trigonal SnSi5C6 (P3m1, no. 156) by MACE-MPA-0 (machine-learned potential) (remark: without LO-TO splitting) => top zone-centre optical mode 838 cm^-1
L12 Fe3Ge by PBE (remark: without LO-TO splitting) => top zone-centre optical mode 273 cm^-1
tetragonal WRhCo2 (P4/mmm, no. 123) by PBE (remark: without LO-TO splitting) => top zone-centre optical mode 241 cm^-1
InGaAlSb3 (Cm) by PBE+D3 (remark: without LO-TO splitting) => top zone-centre optical mode 305 cm^-1
Hg2ZnTe3 (C2) by PBE (remark: without LO-TO splitting) => top zone-centre optical mode 183 cm^-1
trigonal ScYAlN3 (P3m1, no. 156) by PET-MAD-S 1.6 (machine-learned potential) (remark: without LO-TO splitting) => top zone-centre optical mode 706 cm^-1
monoclinic Ge2Si (C2/m, no. 12), under biaxial strain of -0.5% in the (001) plane by GFN1-xTB (tight binding) (remark: without LO-TO splitting) => top zone-centre optical mode 392 cm^-1
ZrIn3N4 (Pm-3m) by r2SCAN (remark: without LO-TO splitting) => top zone-centre optical mode 473 cm^-1
tetragonal NiAl (P4/mmm, no. 123), in the TiAl lattice by PET-OMat-S (machine-learned potential) (remark: without LO-TO splitting) => top zone-centre optical mode 93 cm^-1
TiSeTe, sheet by PBE (remark: without LO-TO splitting) => top zone-centre optical mode 298 cm^-1
trigonal S (P3_121, no. 152) by PBE+D3(BJ) (remark: without LO-TO splitting) => top zone-centre optical mode 457 cm^-1 [lab value: S (Fddd): highest zone-centre phonon 477 cm⁻¹ (the highest of the modes with A_g symmetry, below 20 K, by vibrational spectroscopy)]
rhombohedral CdZn4S5 (R3m, no. 160) by PET-OMAD-S (machine-learned potential) (remark: without LO-TO splitting) => top zone-centre optical mode 348 cm^-1
zinc-blende HgSe, under biaxial strain of +2.4% in the (111) plane by Stillinger-Weber (force field) (remark: without LO-TO splitting) => top zone-centre optical mode 211 cm^-1 [lab value: unstrained HgSe (F-43m): highest zone-centre phonon 132 cm⁻¹ (far-infrared reflectivity)]
ω-Ta by r2SCAN (remark: without LO-TO splitting) => top zone-centre optical mode 153 cm^-1
BTaC2 (P63mc) by RPBE (remark: without LO-TO splitting) => top zone-centre optical mode 849 cm^-1
TaWS4, sheet, biaxially strained in plane by +3.6% by r2SCAN (remark: without LO-TO splitting) => top zone-centre optical mode 397 cm^-1
tetragonal RhCuAl2 (P4/mmm, no. 123) by PBE (remark: without LO-TO splitting) => top zone-centre optical mode 361 cm^-1
trigonal InGa3S4 (P3m1, no. 156) by SevenNet-0+D3(BJ) (machine-learned potential) (remark: without LO-TO splitting) => top zone-centre optical mode 324 cm^-1
rhombohedral InAl (R-3m, no. 166) by PET-MAD-S 1.6 (machine-learned potential) (remark: without LO-TO splitting) => top zone-centre optical mode 235 cm^-1
rhombohedral Hf3W3Ga2 (R32, no. 155) by PET-OMat-S (machine-learned potential) (remark: without LO-TO splitting) => top zone-centre optical mode 222 cm^-1
monoclinic HfPtS2Se2 (Pm, no. 6), under uniaxial strain of -3% in the [010] direction, other dimensions fixed by PBE+D3(BJ) (remark: without LO-TO splitting) => top zone-centre optical mode 340 cm^-1
cubic LiCaAgAl (F-43m, no. 216), at 2.5 GPa by PBEsol (remark: without LO-TO splitting) => top zone-centre optical mode 329 cm^-1
In2AlAs3 (Imm2), on the lattice of In2AlP3 by PBEsol (remark: without LO-TO splitting) => top zone-centre optical mode 392 cm^-1
ScAu2 (I4/mmm) by PET-OMat-S (machine-learned potential) (remark: without LO-TO splitting) => top zone-centre optical mode 207 cm^-1
Zn2STe (R3m) by PBEsol (remark: without LO-TO splitting) => top zone-centre optical mode 298 cm^-1
4H-Ge (P6_3/mmc, no. 194), under biaxial strain of -1.2% in the (0001) plane by GFN1-xTB (tight binding) (remark: without LO-TO splitting) => top zone-centre optical mode 239 cm^-1 [lab value: unstrained Ge (diamond type, Fd-3m): highest zone-centre phonon 301 cm⁻¹ (Raman scattering)]
orthorhombic SnSiO4 (Cmmm, no. 65), under biaxial strain of -1.5% in the (100) plane by PBE (remark: without LO-TO splitting) => top zone-centre optical mode 824 cm^-1
trigonal Pt2Al3 (P-3m1, no. 164), under biaxial strain of -0.8% in the (0001) plane by PBEsol (remark: without LO-TO splitting) => top zone-centre optical mode 357 cm^-1
HfTiN2 (P4/mmm), +1.5% biaxial strain in the (001) plane by PET-OMat-S (machine-learned potential) (remark: without LO-TO splitting) => top zone-centre optical mode 543 cm^-1
tetragonal CoAl3 (P4/mmm, no. 123), uniaxially strained by +1.2% along [100] by EAM (force field) (remark: without LO-TO splitting) => top zone-centre optical mode 299 cm^-1
HfSTe, sheet, biaxially strained in plane by -0.5% by PBEsol (remark: without LO-TO splitting) => top zone-centre optical mode 299 cm^-1
orthorhombic K4PbI6 (Pbam, no. 55) by MACE-MPA-0 (machine-learned potential) (remark: without LO-TO splitting) => top zone-centre optical mode 138 cm^-1